First-principles data

Au2AgSn (space group Cmcm), (001) surface, 9.8 Å film
functional: PET-OMAD-S (machine-learned potential)
surface formation energy: 0.58 J/m²

monoclinic BiSbSeTe2 (space group C2/m), freestanding sheet, 1L nanosheet
functional: r2SCAN+D3(BJ)
CBM effective mass: 0.11 m₀

2H-WSSe, freestanding sheet, 2L
functional: r2SCAN+D3(BJ)
remark: doubtful
electron affinity: 3.43 eV

ice VIII (H2O), nitrogen substitutional on oxygen, dopant: N, 25%
functional: r²SCAN
computed E_gap (HOMO-LUMO): 2.887 eV

monoclinic SnGe3Si2N8 (space group Pm)
functional: LDA
remark: doubtful: it includes the strain energy of another functional's geometry
formation enthalpy: -0.60 eV atom⁻¹

GeSb2SeTe3 (space group R3m), sheet, 2 layers
functional: LDA
cleaving energy: 0.53 J/m²

Sn2PtS2Se4 (space group Cm), sheet, 1 layer
functional: PBE+D3(BJ)
electron affinity: 4.67 eV

B2 CoTi (space group Pm-3m)
functional: PBE
mean Fermi speed: 3.317 10⁵ m/s
highest spin magnetic moment among all atomic sites: 0.908 μB

NaLiN2O6 (space group R-3)
functional: PBEsol
volume: 10.8 Å³/atom

monoclinic Ga3Te2Se (space group Cm), arsenic substitutional on tellurium (site 1 of 4), dopant: As, 25%
functional: r2SCAN+D3(BJ)
computed widest band gap in the vicinity of the Fermi level: 0.833 eV
computed E_gap (HOMO-LUMO): 0.000 eV
expt.: Ga3Te2Se (alloy, C2/m): band gap = 1.78 eV (nanostructure, room-temperature photoluminescence)

Mg2Zn2SnSiO8 (space group Imm2)
functional: vdW-DF-cx
enthalpy of mixing ΔH_mix from the F-43m end members Mg4SnSiO8 and Zn4SnSiO8: -6.059 meV/atom

orthorhombic AlGaN2 (space group Pmc21), (010) face, slab thickness = 16.3 Å
functional: PBE
electron affinity: 3.40 eV

triclinic Ge5Si3 (space group P1), neutral silicon-site vacancy (site 1 of 6), supercell of 32 atoms
functional: GFN1-xTB (tight binding)
computed E_gap (HOMO-LUMO): 0.000 eV

orthorhombic Pt2GeSi (space group Pmc21), (010) face, slab thickness = 12.0 Å
functional: PBEsol
remark: doubtful
N(E) within ~0.2 eV of EF: 0.429 states/eV per atom

orthorhombic NbTaV2O8 (space group C222)
functional: SevenNet-l3i5 (machine-learned potential)
transverse wave speed cT in a polycrystalline solid: 2.744 km s⁻¹
θD from the mean sound velocity: 393.2 K

AgCuNiSn (space group Pmn21), (100) surface, 6.5 Å film
functional: PBEsol
mean nearest-neighbour distance: 2.608 angstrom
slab thickness between the outermost nuclei: 4.694 angstrom
minimum nearest-neighbour distance: 2.546 angstrom